Calculated properties

rSCAN run on CuInCr4S8 in F-43m finished: largest spin moment on one atom = 2.831 μB; vs experiment: ordered moment 2.54 μB (A-site ordered spinel (breathing pyrochlore), for Cr, 2 K, powder neutron diffraction)
PBEsol run on wolframite-type WFeO4, antiferromagnetic order between adjacent (001) planes finished: largest spin moment on one atom = 3.322 μB; vs experiment: WFeO4 (P2/c): ordered moment 4.75 μB (for Fe, 30 K, neutron powder diffraction)
PBE+U run on FeBF5 in P4/n, No. 85 finished: largest spin moment on one atom = 3.790 μB
PBE run on FeBi2ScO6 in R3, No. 146, under uniaxial strain of +1.5% in the [0001] direction, other dimensions fixed (remark: not the ground state) finished: largest spin moment on one atom = 4.138 μB
revTPSS run on Cd5MnSe2Te4 in Cm finished: largest spin moment on one atom = 4.325 μB
r2SCAN run on NiMnNa2O3 in P212121, No. 19 finished: largest spin moment on one atom = 4.330 μB
HSE06 run on NiCoO2 in P4/mmm, No. 123 (remark: not the ground state) finished: largest spin moment on one atom = 2.707 μB
HSE06 run on CaSrFeBiO6 in F-43m, at 4 GPa finished: largest spin moment on one atom = 3.181 μB
LDA run on Ti2WVO8 in Pmmm, No. 47, in the HfWTi2O8 lattice finished: largest spin moment on one atom = 1.218 μB
LDA+U run on cubic perovskite KNiF3 in Pm-3m, +1.5% biaxial strain in the (001) plane (remark: not the ground state) finished: largest spin moment on one atom = 1.872 μB, energy relative to the unstrained cell = 2.812 meV/atom, mean in-plane stress, positive in tension = 3.047 GPa; vs experiment: unstrained KNiF3 (perovskite, Pm-3m): ordered moment 1.9 μB (for Ni, neutron diffraction)
LDA run on InCrBr3 in P21/c finished: largest spin moment on one atom = 4.060 μB
r2SCAN run on AgCrF4 in P2/c finished: largest spin moment on one atom = 2.880 μB
PBE+U run on FeLiSi2O6 in C2/c, No. 15 finished: largest spin moment on one atom = 4.340 μB
PBE+U run on CoMgF5 in C2/c, No. 15 finished: largest spin moment on one atom = 3.270 μB
r2SCAN run on MnNi2Li2O6 in C2, No. 5 finished: largest spin moment on one atom = 2.920 μB
PBEsol run on H2MnO2, sheet finished: largest spin moment on one atom = 4.485 μB